crystal	space group	measured	method	modulus of rigidity (G) [GPa]	Young's modulus E [GPa]
Zr2CuSi2	C2/m, monoclinic	-	r2SCAN+rVV10	100	247
NaIn2PSe2	I-4m2, tetragonal	-	r2SCAN+rVV10	9	24
AgCd2GaSe2S2	Cm, monoclinic	-	r2SCAN+rVV10	15	41
CuHgInTe3	C222, orthorhombic	-	r2SCAN+rVV10	18	48
Ti2V2C3	C2/m, monoclinic	-	r2SCAN+rVV10	159	385
Bi4Te5Se	C2/m, monoclinic	-	r2SCAN+rVV10	18	45
PbCo7B16O32	C2, monoclinic	-	r2SCAN+U	72	187
Bi16Sc15TaO48	R3, rhombohedral	-	r2SCAN	46	117
Sc8SnSb5	I-4, tetragonal	-	r2SCAN+rVV10	41	104
Ti3CBi	Pm-3m, cubic	-	r2SCAN+rVV10	39	107
Mn2Ti3O8	P4332, cubic	-	r2SCAN	41	111
epsilon-Cu3Sn	Pmmn, orthorhombic	shear modulus = 41.69 GPa (293 K, from Young's modulus and Poisson's ratio measured in compression), Young's modulus = 108.3 GPa (293 K, static compression test)	PBEsol	46	123
orthorhombic dibismuth triselenide	Pnma, orthorhombic	Bi2Se3 (R-3m): Young's modulus = 110.2 GPa (Se-deficient, Bi-rich, c-axis-oriented film on InP(111), nanoindentation)	r2SCAN+rVV10	14	37
Cu16Mg8RhGe7Te32	I-42m, tetragonal	-	r2SCAN+rVV10	18	49
Ac2Al3Si	Pmm2, orthorhombic	-	r2SCAN	51	123
BaCa2Ti2O7	I4/mmm, tetragonal	-	r2SCAN	96	239
Ni2Mn3O8	C2/m, monoclinic	-	PBEsol	83	213
YZrGe	I4/mmm, tetragonal	-	r2SCAN	44	111
Ca23Hf4MoO32	Cmmm, orthorhombic	-	r2SCAN	73	180
Hf5IrAl2	I4/mcm	-	r2SCAN	47	124
Gd2W4O15	P21/c, monoclinic	-	r2SCAN	28	71
nickel(II) pyrovanadate	P21/c, monoclinic	-	r2SCAN+U	58	150
AlB2-type chromium diboride	-	shear modulus = 175 GPa (single crystal, 300 K, rectangular parallelepiped resonance), Young's modulus = 540 GPa	r2SCAN	198	460
gallium sesquiselenide	P21/m, monoclinic	Ga2Se3 (F-43m): Young's modulus = 60.5 GPa (Berkovich nanoindentation)	r2SCAN+D4	8	22